Calculated properties

Within PBEsol, Sc₃PdAl₃Si₂ [P6̄2m, #189] is found to have a formation energy from the elements of -0.84 eV atom⁻¹.
Tl3VSeS3 [R3m] was studied in r2SCAN, where its crystal density equals 6.215 g/cc, its mean nearest-neighbour (NN) spacing equals 2.515 angstrom, its lattice parameter a equals 10.68 angstrom, its c-axis lattice parameter equals 6.806 angstrom, its average S nearest-neighbor distance equals 2.148 angstrom and its average Se nearest-neighbor distance equals 2.301 angstrom.
WN2 [P-6m2] (+1.2% biaxial strain in the (10-10) plane) was studied in r2SCAN (remark: without LO-TO splitting), where its maximum zone-center phonon frequency (no LO-TO splitting) equals 1022 cm^-1.
Within r2SCAN, CaCrF₆ [R3̄, #148] is found to have a formation energy from the elements of -3.33 eV atom⁻¹.
Pd3In [Pm-3m] (-1% uniaxial strain along [001]) was studied in mBEEF, where its volume per atom equals 15.8 Å3/atom.
ScInO₃ [Pnma, #62] was studied in HSE06, where its crystal density equals 5.788 g/cc, its mean nearest-neighbour (NN) spacing equals 2.056 angstrom, its lattice parameter a equals 5.514 angstrom, its cell parameter along the b axis equals 8.239 angstrom, its c-axis lattice parameter equals 5.248 angstrom and its mean bond length at the In site for 6-fold coordination equals 2.165 angstrom.
NaCl-type thallium bromide was studied in HSE06, where its computed minimum direct energy gap equals 3.008 eV. As measured, TlBr (Pm-3m) has a smallest direct gap of 3.05 eV (optical).
Within r2SCAN, thallium lead iodide [R3̄, #148] is found to have a single-crystal elastic constant C13 of 13.39 GPa, a single-crystal elastic constant C33 of 17.19 GPa, a single-crystal elastic constant C44 of 5.02 GPa, a Poisson's ratio (Voigt–Reuss–Hill average) of 0.410, a polycrystalline longitudinal sound velocity of 1.845 km s⁻¹ and a transverse elastic wave velocity in the polycrystal of 0.721 km s⁻¹.
TiNb2C2 [Immm] was studied in PET-MAD-S 1.6 (machine-learned potential), where its G_VRH equals 131.8 GPa, its aggregate Young's modulus Y (VRH) equals 322.9 GPa, its Poisson's ratio (Voigt–Reuss–Hill average) equals 0.225, its polycrystalline longitudinal sound velocity equals 7.450 km s⁻¹, its transverse elastic wave velocity in the polycrystal equals 4.441 km s⁻¹ and its θD from elastic constants equals 625.6 K.
Within MS1, rock-salt scandium monoselenide is found to have a DOS within ~0.2 eV of EF of 0.594 states/eV per atom and a ⟨vF⟩ of 6.805 10⁵ m/s.
Within MACE-MPA-0 (machine-learned potential), ordered Cs₀.₅Rb₀.₅CdBi [P4mm, #99] is found to have a G_VRH of 7.41 GPa, an aggregate Young's modulus Y (VRH) of 19.03 GPa, a single-crystal elastic constant C11 of 28.33 GPa, a single-crystal elastic constant C12 of 9.73 GPa, a single-crystal elastic constant C13 of 9.65 GPa and a single-crystal elastic constant C33 of 19.83 GPa.
Within r2SCAN, BaMoF6 [R-3m] is found to have a maximum site-projected spin moment of 1.291 μB.